DFT results

formula & symmetry & system & theory & remark & calculated E$_{g}$ (direct) [eV] & observed \\
\hline
InLiCs$_{2}$Cl$_{6}$ & Fm-3m, #225 & at 1 GPa & DFT-r2SCAN & - & 3.560 & - \\
Li$_{3}$As & Fm-3m, #225 & - & AM05 & - & 2.263 & - \\
AlSiP & R3m, #160 & ε$_{biax}$ = +1.5% in the (11-20) plane & DFT (LDA) & - & 1.687 & - \\
ordered SnGe$_{1.5}$Si$_{0.5}$N$_{4}$ & R3m, #160 & -0.75% [0001] uniaxial strain & DFT-HSE06 & - & 2.910 & - \\
TlHHfF$_{6}$ & P1, #1 & - & DD-r2SCANH & - & 9.343 & - \\
FrK$_{2}$I$_{2}$Br & Cm & - & DFT-HSE06 & - & 4.613 & - \\
Sc$_{2}$CuAgSe$_{4}$ & I-42m, #121 & +1.5% uniaxial deformation along [001], cell otherwise fixed & AM05 & - & 1.362 & - \\
chalcopyrite CdSiAs$_{2}$ & I-42d, #122 & - & DFT-HSE06 & - & 1.427 & band gap = 1.55 eV \\
C$_{5}$P$_{4}$ & R3c, #161 & - & DFT (LDA) & doubtful: it relaxed to a cell whose proportions differ from the given one's by over 8% & 1.678 & - \\
ordered Mg$_{0.75}$Hg$_{0.25}$S & P-43m, #215 & at 1 GPa & evGW@r2SCAN & - & 3.912 & - \\
MgSe & P4$_{2}$/mnm, #136 & - & DSH & - & 4.425 & MgSe (zincblende, F-43m): band gap = 4.0 eV \\
β-InSe & - & - & HSE06+D3 & - & 1.276 & band gap = 1.34 eV (single crystal, 17 K, optical absorption edge) \\
Hf$_{2}$N$_{2}$Se & P6$_{3}$/mmc, #194 & - & r2SCAN+rVV10 & - & 2.174 & - \\
ScLaO$_{3}$ & R3c, #161 & keeping the YScO$_{3}$ lattice & DD-r2SCANH & - & 6.955 & unstrained ScLaO3 (Pnma): band gap = 6.0 eV (onset of optical conductivity) \\
ordered Mg$_{0.75}$Hg$_{0.25}$S$_{0.75}$Te$_{0.25}$ & Pmm2, #25 & - & DFT-HSE06 & - & 1.716 & - \\
SnSi3 & P-4m2 & at 1 GPa & DFT-HSE06 & - & 1.047 & - \\